1. Ba2CaNb3O9 in P-3m1: r2SCAN volume 13.4 A^3/atom
2. CaIrNi in Imma, #74: HSE06 volume 16.4 A^3/atom
3. USb in Pm-3m: r2SCAN volume 26.5 A^3/atom [experimental value: USb (Fm-3m): volume = 29.66 Å³/atom (diffraction)]
4. C2H8CdI2N4O2 in P21/c, #14: r2SCAN+D3(BJ) volume 13.5 A^3/atom
5. RuCu8 in I4/mmm, #139: PBEsol volume 11.7 A^3/atom
6. Mg2Co2Ge in P4/mbm: SevenNet-l3i5 (machine-learned potential) volume 15.0 A^3/atom
7. Cs3RbOCl2 in Immm, #71: r2SCAN volume 38.9 A^3/atom
8. PuFe3B2 in P6/mmm, #191: MACE-MPA-0 (machine-learned potential) volume 11.1 A^3/atom
9. Zr3Nb5Si8 in Pm, #6: PBEsol volume 15.9 A^3/atom
10. SiCl4 in I-43m, #217, at 1.5 GPa: rev-vdW-DF2 volume 27.6 A^3/atom
11. Heusler Co2FeGa: PBEsol volume 11.2 A^3/atom [experimental value: volume = 11.80 Å³/atom (diffraction)]
12. Fe2Pt3Ni2 in Cm, #8, -1% biaxial strain in the (010) plane: PBEsol volume 12.7 A^3/atom